DFT results

According to SCAN0, GaAl3Sb4 in R3m has a calculated minimum direct energy gap of 1.891 eV.

According to SevenNet-l3i5 (machine-learned potential), Co1 Ga1 Mo1 Rh5 in No. 47 has a mean atomic volume of 14.0 Å3/atom.

At the WC level, C40 NbSi2 in P6422 shows a DOS near EF (about ±0.2 eV) of 0.376 states/eV per atom.

At the PET-OMAD-S+D3(BJ) (machine-learned potential) level, C1 O2 in No. 62 (at p = 3 GPa) (remark: without LO-TO splitting) shows a highest Γ-point phonon frequency of 2401 1/cm. Experimentally, C1 O2 (alpha-C1 O2 (cubic), Pa-3) has a highest zone-centre phonon of 2344 cm⁻¹ (film, 65 K, infrared transmission spectroscopy).

According to r2SCAN meta-GGA, zinc-blende BeSe in F-43m (+3% biaxial strain in the (001) plane) has a ρ of 4.093 g/cm³, an average nearest-neighbor distance of 2.265 Å, a shortest Be–X distance (X in the first shell) of 2.265 Å, a longest Be bond length in the first coordination shell of 2.265 Å and an ε⊥ (normal to the (001) plane) of -2.447 %. Experimentally, unstrained BeSe (sphalerite, F-43m) has a density of 4.315 g/cm³.

At the r²SCAN+D3(BJ) level, ZnPSe2S in P-1 (remark: without LO-TO splitting) shows a highest Γ-point phonon frequency of 553 1/cm.

At the rSCAN level, P1 Pt3 Y1 in No. 99 shows a mean atomic volume of 17.4 Å3/atom.

At the HSE06 hybrid DFT level, Cs2NiF5 in P4/mmm (-3.6% uniaxial strain along [001], other dimensions held) shows an average nearest-neighbor distance of 2.146 Å, a shortest Cs–X distance (X in the first shell) of 3.062 Å and a longest Cs bond length in the first coordination shell of 3.225 Å.

At the PET-OMAD-S (machine-learned potential) level, Pt2 Sc1 Sn1 in No. 139 shows a bulk modulus B of 148 GPa.

According to PET-OMAD-S (machine-learned potential), Al5 As3 N2 in No. 8 has a mean atomic volume of 16.8 Å3/atom.

At the DFT (PBEsol) level, I4 In2 Se1 in No. 139 (remark: without LO-TO splitting) shows a highest Γ-point phonon frequency of 148 1/cm.

According to r2SCAN meta-GGA, Ga4Al3PAs6 in R3m (+3% uniaxial strain along [0001], other dimensions held) has a calculated minimum direct energy gap of 1.178 eV.

According to DFT (PBEsol), Co1 Ni1 O2 in No. 166 has a formation energy from the elements of -0.91 eV atom⁻¹.

At the DFT (PBEsol) level, Cs2RbTlCl4 in I4/mmm (remark: without LO-TO splitting) shows a highest Γ-point phonon frequency of 139 1/cm.

According to rVV10, Sb2 Te3 in No. 2 has a mean atomic volume of 37.4 Å3/atom. When Sb2 Te3 (R-3m) is measured, the volume is 31.24 Å³/atom (diffraction).

At the PBEsol+DMFT level, A15 Mo3Sn ((110) biaxial strain, ε = +1.6%) shows a maximum PM-phase persistent d-shell moment of 0.060 μ_B, a largest instantaneous d-shell magnetic moment of 1.774 μ_B and a quasiparticle mass renormalization of 1.123.

At the MS2 level, Cd1 S1 Se2 Zn2 in No. 119 (at the lattice parameters of MgZn2SSe2) shows a calculated bandgap energy of 1.50 eV.

According to DFT (PBEsol), stannite Cu2CdSiTe4 in No. 121 (-1% strain applied along the [100] axis) has a lowest ω_opt(Γ) (< 0 if imaginary) of 41.19 1/cm.

According to r2SCAN meta-GGA, ordered Hf0.5Zr0.5O2 in No. 7 has a ρ of 7.916 g/cm³, an average nearest-neighbor distance of 2.080 Å, a cell parameter a of 5.134 Å, a b of 5.204 Å, a unit-cell edge length c of 5.312 Å and a β (conventional cell) of 99.42 degrees.

According to r2SCAN meta-GGA, ScZn2SbS3O3 in P1 has a mean S–neighbor distance (3 nearest neighbors) of 2.413 Å.

At the HSE06 hybrid DFT level, S3 Se2 Te1 Zn6 in No. 160 shows a calculated bandgap energy of 1.27 eV.

According to B1WC, Al2 Ba1 O6 Zr1 in No. 164 (at the lattice parameters of PbAl2ZrO6) has a calculated minimum direct energy gap of 3.730 eV.

According to rVV10, ZrHfS3Te in P3m1 (-0.5% biaxial strain in the (0001) plane) has a DOS near EF (about ±0.2 eV) of 0.267 states/eV per atom, a strain energy Es of 0.471 meV per atom and an average in-plane stress (σxx + σyy)/2 (tensile > 0) of -0.543 GPa.

At the bond-order (force field) level, Cd4SeTe3 in Pm (remark: without LO-TO splitting) shows a highest Γ-point phonon frequency of 208 1/cm.